Calculated properties

Within r2SCAN+rVV10, Ba3SnO (space group Imma) is found to have a colour CIELAB (L*) of 69, a colour CIELAB (a*) of -1, a colour CIELAB (b*) of 6 and a colour CIELAB (C*) of 7. cesium hexabromobismuthate(III) (Cs₃BiBr₆) (space group P4₂/m) was studied in r2SCAN+rVV10, where its calculated band gap equals 3.78 eV. MgCrSF5 (space group P1) was studied in HSE06, where its calculated least direct gap equals 2.40 eV. Within r2SCAN+rVV10, C16H10Cl4O6Zn (space group P-1) is found to have a field gradient Vzz (Zn) of 2.70 ×10²¹ V/m², a field gradient's asymmetry (Zn) of 0.72, a quadrupole coupling size (Zn) of 7.97 MHz and a highest NQR line (Zn) of 2.21 MHz. Within r2SCAN, Ca4ZrTi3Si4O20 (space group P-1) is found to have a hole mass (at 16° from [110]) of 2.6 m_e, a hole mass (at 6° from [101]) of 5.2 m_e and a hole mass (at 24° from [1−10]) of 17 m_e. Ti₄ZnSiN₂ (space group P-6m2) was studied in r2SCAN, where its states at the Fermi level equals 0.53 per eV per atom. Within r2SCAN+rVV10, ZnSc₂Te₄ spinel is found to have a states at Fermi level with spin-orbit coupling of 0.05 per eV per atom. Sr₂YZn₆ (space group P6/mmm) was studied in r2SCAN, where its wavelength (dip in reflectance) equals 390 nm and its reflectance (dip in reflectance) equals 29 %. Within r2SCAN, W₃CrB₄ (space group Imm2) is found to have a bulk modulus of 326 GPa. Within r2SCAN+rVV10, K2PdCl4 (space group P4/mmm) is found to have a calculated least direct gap of 1.74 eV. When it is measured, the optical gap is 1.83 eV (single crystal, 8 K, optical absorption). Within r2SCAN, CuMnCr₄Se₈ (space group F-43m) is found to have an electrons per atom (filled shells, Se 4p) of 4.7 and a band centre from the Fermi level (filled shells, Se 4p) of -3.06 eV. orthorhombic GeS2 (space group Fdd2) was studied in r2SCAN+rVV10, where its hole mass (along a) equals 6.7 m_e, its hole mass (along c) equals 7.0 m_e and its hole mass (along b) equals 11 m_e. BaAs₂Te₂Se₆ (space group P-1) was studied in r2SCAN+rVV10, where its nearest neighbours (As–Se) equals 2.37 Å, its nearest neighbours (Te–Se) equals 2.54 Å and its nearest neighbours (Ba–Se) equals 3.34 Å. BaRh₄B (space group P6/mmm) was studied in r2SCAN, where its colour CIELAB (L*) equals 82, its colour CIELAB (a*) equals 1, its colour CIELAB (b*) equals 2 and its colour CIELAB (C*) equals 3. Within r2SCAN, TiVRh₂ (space group Amm2) is found to have an electrons per atom (filled shells, Ti 3d) of 2.8, a band centre from the Fermi level (filled shells, Ti 3d) of -2.47 eV, an electrons per atom (filled shells, V 3d) of 3.8, a band centre from the Fermi level (filled shells, V 3d) of -2.07 eV, an electrons per atom (filled shells, Rh 4d) of 8.3 and a band centre from the Fermi level (filled shells, Rh 4d) of -3.25 eV. Within r2SCAN, Hf₃NiPd₂GaAl₂ (space group Amm2) is found to have a states at the Fermi level per eV per atom of its element (Hf 5d) of 0.37, a states at the Fermi level per eV per atom of its element (Ni 3d) of 0.20, a states at the Fermi level per eV per atom of its element (Pd 4d) of 0.11, a states at the Fermi level per eV per atom of its element (Ga 4s) of 0.016, a states at the Fermi level per eV per atom of its element (Ga 4p) of 0.11 and a states at the Fermi level per eV per atom of its element (Al 3p) of 0.11.